Simulation summary

At the BLYP level, tetragonal cerium vanadate (space group I4₁/amd) shows a G (polycrystalline average) of 38.5 GPa, an isotropic Young's modulus of 101 GPa, a Poisson's ratio (polycrystalline average) of 0.309, a stiffness matrix element C11 of 160 GPa, a stiffness matrix element C12 of 17.4 GPa and a stiffness matrix element C13 of 56.1 GPa.
According to BEEF-vdW, thallium lead iodide (TlPbI₃) (space group Cmcm) has a volume of 45.6 Å³/atom. In the lab, TlPbI3 (Cmcm) shows a volume of 40.81 Å³/atom (diffraction).
At the r2SCANh level, osmium sesquisilicide (Os₂Si₃) (space group Pbcn) shows a volume of 13.9 Å³/atom. In the lab, Os2Si3 (Pbcn) shows a volume of 13.74 Å³/atom (diffraction).
At the BLYP level, AlB2-type manganese diboride shows a longitudinal wave velocity vl of 8.55 km/s, a speed of sound (shear) of 5.09 km/s and a Debye temperature θD of 823 K. Experiment gives it a Debye temperature of 632 K (calorimetric, low-temperature specific heat).
According to RPBE, CuAl2-type diiron boride has a net magnetic moment μ of 1.31 μB per atom. As measured, it has a saturation moment per atom of 1.27 μB (extrapolated to 0 K).
According to r2SCAN+rVV10, harmonic, rhombohedral Bi2Te3 (space group R-3m) has a highest Γ-point phonon frequency including LO-TO splitting of 146 cm⁻¹.
According to revPBE, Sr2CuO2Br2 (space group I4/mmm) (remark: it relaxed far from the starting structure) has a site-resolved spin magnetic moment of Cu of 0.00 μB.
At the r2SCAN+D4 level, zinc-blende InP (space group F-43m) (remark: without LO-TO splitting) shows an ω_max(Γ) of 300 cm⁻¹. In experiments on it, the highest zone-centre phonon is 304 cm⁻¹ (at room temperature, by Raman scattering, on a single crystal).
At the AM05 level, GdCOB (Ca₄GdO(BO₃)₃) (space group Cm) shows a volume of 12.5 Å³/atom. As measured, Ca4GdO(BO3)3 (Cm) has a volume of 12.49 Å³/atom (diffraction).
At the r2SCAN level, lutetium nickel borocarbide (LuNi₂B₂C) (space group I4/mmm) shows a cohesive energy (Ec) of 6.13 eV/atom.
According to PBE, Tl-2212 (Tl-2212) has a site-resolved spin magnetic moment of Cu of 0.00 μB.
According to optB86b-vdW, tantalum nickel sulfide (Ta₂NiS₅) (space group Cmcm) has a cell length a of 3.387 Å, a b-axis length of 12.200 Å and a c-axis lattice parameter of 15.070 Å. As measured, it has a = 3.415, b = 12.146, c = 15.097 Å (orthorhombic, earlier experimental structure determination, on the paper's own axes).
At the rev-vdW-DF2 level, antifluorite Mg2Ge (space group Fm-3m) shows a calculated direct band gap of 1.04 eV. In experiments on Mg2Ge (Fm-3m), the smallest direct gap is 1.6 eV (fluorite, Γ15 to Γ1 transition, from optical spectra).
At the BEEF-vdW level, schreibersite (triiron phosphide) shows a cell length a of 9.114 Å and a c-axis lattice parameter of 4.398 Å. As measured, it has a = 9.107, c = 4.46 Å (tetragonal).
At the HSE06 level, tetragonal thallium monoselenide shows a volume of 29.6 Å³/atom. In the lab, it shows a volume of 28.02 Å³/atom (diffraction).
According to HISS, D-type erbium(III) sulfide (on the r2SCAN structure) (remark: 4f levels left out) has a calculated direct band gap of 2.72 eV. Experiment gives it a band gap of 2.58 eV (monoclinic, single crystal).